Formula & Symmetry & System & Theory & Remark & Result & lab value \\
\hline
SnGe3 & P3m1 & - & PBEsol & without LO-TO splitting & highest optical phonon frequency at Γ 271 cm⁻¹ & - \\
NbMo2N3 & P-6m2 & - & PET-MAD-S 1.6 (machine-learned potential) & - & average volume per atom 10.3 Å³/atom & - \\
LaScTa2O8 & Cm & - & PBEsol & - & shortest bond length from La to its first coordination sphere 2.397 Å; first-shell La bond distance (max.) 2.639 Å & - \\
SnGeN2 & Ima2 & -0.5% biaxial strain in the (001) plane & PBE & - & average volume per atom 14.2 Å³/atom & - \\
Zn5S4Te & I-4m2 & +1% biaxial strain in the (001) plane & PBEsol & - & energy relative to the unstrained structure 0.952 meV per atom; average in-plane stress (σxx + σyy)/2 (tensile > 0) 0.830 GPa & - \\
CdCuSn2O6 & R3 & - & PBE & without LO-TO splitting & highest optical phonon frequency at Γ 557 cm⁻¹ & - \\
Ni3Te2 & P21/m & +1% biaxial strain in the (001) plane & LDA & - & D(E) averaged from about 0.2 eV below to about 0.2 eV above EF 0.830 states/eV per atom & - \\
ZnIn2O4 & Pnma & at 3 GPa & PBEsol & - & first-shell O bond distance (max.) 2.234 Å; volume strain εV -2.710 % & - \\
antifluorite Li2Te & - & +0.75% uniaxial strain parallel to [001] & rSCAN & - & average volume per atom 23.3 Å³/atom & unstrained Li2Te (Fm-3m): volume = 22.93 Å³/atom (diffraction) \\
rutile SnO2 & P4_2/mnm & uniaxial ε_[001] = +3%, ε⊥ = 0 & MACE-MPA-0 (machine-learned potential) & - & lowest zone-center optical phonon frequency (negative if imaginary) 129.4 cm⁻¹ & - \\
MnPd2Ni & Pmm2 & - & PBEsol & - & calculated band gap Eg 0.00 eV & - \\
BaPbTi2O6 & Pmm2 & biaxially strained by +3% in the (100) plane & AM05 & doubtful: it relaxed to a cell whose proportions differ from the given one's by over 8% & average volume per atom 13.4 Å³/atom & - \\
SnGeSi14 & P-42m & biaxially strained by -0.8% in the (001) plane & HSE06@PBE & - & calculated lowest direct bandgap 0.815 eV & - \\
Ru2NbCN2 & Pm & - & PBEsol & - & ΔHf -0.01 eV atom⁻¹ & - \\
Ag6AsPS6 & R3 & - & mBJ & - & calculated lowest direct bandgap 2.265 eV & - \\
YAlN2 & R-3m & - & PBE & - & me* 0.32 m0 & - \\
LiNbO3 & C2/m & - & WC & doubtful: it includes the strain energy of another functional's geometry & ΔHf -2.60 eV atom⁻¹ & LiNbO3 (rhombohedral, R3c): formation enthalpy = -1342 kJ/mol (powder, 298 K, oxide melt solution calorimetry with thermochemical cycle) \\
VPtS2Se2 & P-3m1 & - & LDA (VWN) & - & D(E) averaged from about 0.2 eV below to about 0.2 eV above EF 0.490 states/eV per atom; spin polarisation of the electronic states near the Fermi level 72.90 %; max. atomic spin moment ms 1.220 Bohr magnetons & - \\
MgZnO2 & R-3m & - & r2SCAN & - & calculated band gap Eg 3.34 eV & Mg0.5Zn0.5O (alloy): band gap = 4.5 eV (film) \\
CuAu-ordered GaAlN2 & P-4m2 & +1.5% shear strain between [110] and [001] & PBEsol & - & energy relative to the unstrained structure 1.246 meV per atom; shear component of the stress tensor 2.448 GPa & - \\
Pb4Al2TaNbO12 & I4/mmm & - & LDA & doubtful: it includes the strain energy of another functional's geometry & ΔHf -2.67 eV atom⁻¹ & - \\
Ge2Sc2Te5 & P-3m1 & - & LDA & - & elastic stiffness c13 21.73 GPa; elastic stiffness c33 61.58 GPa; elastic stiffness c44 19.94 GPa & - \\
YScGa4N6 & Cm & biaxially strained by +1.2% in the (001) plane & PBE & - & calculated lowest direct bandgap 2.442 eV & - \\
AlB3N4 & Pmm2 & at 1.5 GPa & GLLB-SC & - & calculated band gap Eg 4.84 eV & - \\
Ga2TeSe & P-6m2 & under 1 GPa pressure & PBE+D3(BJ) & - & volume strain εV -3.150 % & - \\
SiSn & P6_3mc & -1% uniaxial strain parallel to [1-100] & PET-MAD-S 1.6 (machine-learned potential) & - & lowest zone-center optical phonon frequency (negative if imaginary) 52.73 cm⁻¹ & - \\
zircon-type EuVO4 & - & - & r2SCAN & - & max. atomic spin moment ms 5.861 Bohr magnetons & - \\
Li3PSeS3 & Aem2 & - & LDA & doubtful & me* 1.16 m0 & - \\
WTi2VO8 & Pmmm & -1% uniaxial strain parallel to [100] & PW91 & - & average volume per atom 10.8 Å³/atom & - \\
FeSi-type CoSi & - & biaxially strained by +2.4% in the (001) plane & GFN1-xTB (tight binding) & - & lowest zone-center optical phonon frequency (negative if imaginary) 151.7 cm⁻¹ & - \\
rock-salt RbBr & Fm-3m & - & revTPSS & - & calculated lowest direct bandgap 4.682 eV & band gap = 7.4 eV (rocksalt) \\
Eu2RhIn6Pb2 & P4/mmm & - & PBE+U & - & magnetic moment 0.00 μB per atom & - \\